Crystal & Symmetry & experimental value & Functional & Bulk modulus [GPa] \\
\hline
icosahedral boron arsenide (B$_{6}$As) & - & bulk modulus = 150 GPa (powder, 300 K, synchrotron X-ray diffraction in a diamond anvil cell) & r2SCAN & 191 \\
rhombohedral OsSr$_{3}$LiO$_{6}$ & R$\bar{3}$c & - & r2SCAN & 106 \\
rhombohedral Ca$_{3}$Fe$_{2}$Se$_{6}$O$_{18}$ & R$\bar{3}$c & - & r²SCAN+U & 57 \\
Pt2GeSi & Pmn21 & - & r2SCAN & 173 \\
trigonal Fe$_{4}$MnRaO$_{8}$ & P31c & - & r²SCAN+U & 139 \\
monoclinic SiB$_{12}$C$_{2}$ & Cm & - & r2SCAN & 231 \\
LiCaCu3Os3O12 & R-3 & - & r²SCAN+U & 178 \\
hexagonal Ir$_{2}$ScFe$_{3}$O$_{9}$ & P6$_{3}$/mcm & - & r2SCAN & 208 \\
tetragonal BaK$_{2}$Te$_{2}$ & P4/nmm & - & r²SCAN+rVV10 & 21 \\
triclinic FeKH$_{4}$P$_{4}$O$_{14}$ & P$\bar{1}$ & - & r²SCAN+U+rVV10 & 41 \\
tetragonal HfN$_{2}$ & I4/mcm & - & r2SCAN & 295 \\
trigonal Co$_{2}$MnGe$_{2}$ & P$\bar{3}$m1 & - & r2SCAN & 133 \\
tetragonal InPdTi$_{2}$ & I4/mmm & - & PBEsol & 138 \\
Na3Li2Fe3Zr2Ti2O15 & P3 & - & r2SCAN & 108 \\
MgV3O9 & C2/c & - & r2SCAN & 28 \\
cubic GaMn$_{3}$ & Pm$\bar{3}$m & - & r2SCAN & 72 \\